Measurements on SiC (4H polytype, P63mc) at ambient pressure find a band gap of 3.26 eV. r2SCAN+D3(BJ) predicts that carborundum in Cmmm (under an applied pressure of 8 GPa) has a computed band gap of 0.00 eV.

rSCAN gives Pb<sub>2</sub>SbAsO<sub>4</sub>I<sub>2</sub> in Amm2 a computed band gap of 2.11 eV.

HSE06 gives Ti2Ga3N5 in Imm2 (on the lattice of Sc2Ga3N5) a computed band gap of 0.00 eV.

r2SCAN gives Nb<sub>2</sub>Ti<sub>2</sub>CN<sub>2</sub> in Imm2 (lattice fixed to that of Nb<sub>2</sub>Mo<sub>2</sub>CN<sub>2</sub>) a computed band gap of 0.00 eV.

BLYP predicts that AlScCu₂Se₄ in I4̄2m, no. 121 (+1.5% biaxial strain in the (001) plane, other dimensions held) has a computed band gap of 1.02 eV.

HSE06 predicts that Sr<sub>6</sub>SiGeO<sub>2</sub> in Imm2 has a computed band gap of 0.59 eV.

Measurements on unstrained MoGe2 (phase not stated) find a band gap of 0 eV (metallic, no gap). r2SCAN+D3(BJ)-ATM predicts that tetragonal molybdenum digermanide (sheared by +4.5% between the [001] and [100] axes) has a computed band gap of 0.00 eV.

HSEsol predicts that CdBePH in P3m1 has a computed band gap of 0.00 eV.

HSE06 gives IrNiSn<sub>4</sub> in P4/mmm a computed band gap of 0.00 eV.

SOGGA11-X gives KIrS<sub>2</sub> in R3m (+3% axial strain along [0001] at fixed cross-section) a computed band gap of 4.35 eV.

MN15 predicts that AuCd2AlSe4 in I-42m has a computed band gap of 2.55 eV.

HSE06 predicts that LiBS2 in I-42d has a computed band gap of 3.40 eV.